First-principles data

HSE06 run on In4SSe (space group C2/m), +2% biaxial strain in the (001) plane finished: lowest zone-centre optic mode frequency (negative when imaginary) = 37.71 1/cm
r²SCAN run on K2TaNbO6 (space group Imm2), +2% biaxial strain in the (010) plane, other dimensions held (remark: without LO-TO splitting) finished: ω_max(Γ) = 887 1/cm
HSE06 run on rhombohedral MgIn2HfO6 (space group R3), under uniaxial strain of -4.5% in the [11-20] direction, other dimensions fixed finished: lowest zone-centre optic mode frequency (negative when imaginary) = 129.3 1/cm
MACE-MPA-0 (machine-learned potential) run on monoclinic B4NP2As (space group Cm) (remark: without LO-TO splitting) finished: ω_max(Γ) = 667 1/cm
PET-OMat-S (machine-learned potential) run on tetragonal Ag2AlBS4 (space group I-4) finished: single-crystal elastic constant C44 = 19.66 GPa, ν (Hill average) = 0.372, longitudinal sound velocity v_l (polycrystalline) = 4.974 km/s, S-wave velocity of the polycrystalline material = 2.244 km/s, θ_D from elastic constants = 282.7 K
PET-OMAD-S (machine-learned potential) run on orthorhombic La2ScGe2 (space group Immm) finished: Hill-averaged shear modulus G_H = 44.52 GPa, polycrystalline Young's modulus (Hill) = 108.9 GPa, ν (Hill average) = 0.224, longitudinal sound velocity v_l (polycrystalline) = 4.539 km/s, S-wave velocity of the polycrystalline material = 2.708 km/s, θ_D from elastic constants = 302.8 K
WC run on NiCo2Al3 (space group P4/mmm) finished: E_f = -0.62 eV atom⁻¹
PBEsol run on Al2Te3 (space group Cm) (remark: doubtful) finished: ε(0) = 10.9
WC run on rocksalt titanium(IV) carbide finished: calculated band gap E_g = 0.00 eV
Stillinger-Weber (force field) run on orthorhombic HgTe (mercury(II) telluride) (space group Pmmn) finished: average volume per atom = 38.7 A^3/atom [experiment: HgTe (F-43m): volume 33.50 Å³/atom (diffraction)]
PET-OMAD-S (machine-learned potential) run on Mg4SnSe2Te3 (space group R3m) finished: E_f = -0.85 eV atom⁻¹
PBEsol run on M-yttrium orthotantalate, under uniaxial strain of +3% in the [100] direction, other dimensions fixed finished: energy relative to the unstrained structure = 9.026 meV per atom, uniaxial stress (+ tensile, − compressive) = 7.529 GPa
RPA@r²SCAN run on cubic VCoSi (space group F-43m) finished: E_f = -0.46 eV atom⁻¹
AM05 run on PtCo2Pd (space group P4mm), on the lattice of FeCo2Pd finished: density of states N(E) averaged over approximately E_F ± 0.2 eV = 0.966 states/eV per atom, mean Fermi velocity ⟨v_F⟩ = 3.792 10⁵ m/s, spin polarization P close to the Fermi level = -39.88 %, highest spin moment of any atom = 1.736 Bohr magnetons
optPBE-vdW run on monoclinic CaAs2O6 (space group C2/m) (remark: without LO-TO splitting) finished: ω_max(Γ) = 910 1/cm
MACE-MPA-0 (machine-learned potential) run on cubic Cr3Ga (space group Fm-3m) finished: lowest zone-centre optic mode frequency (negative when imaginary) = 142.6 1/cm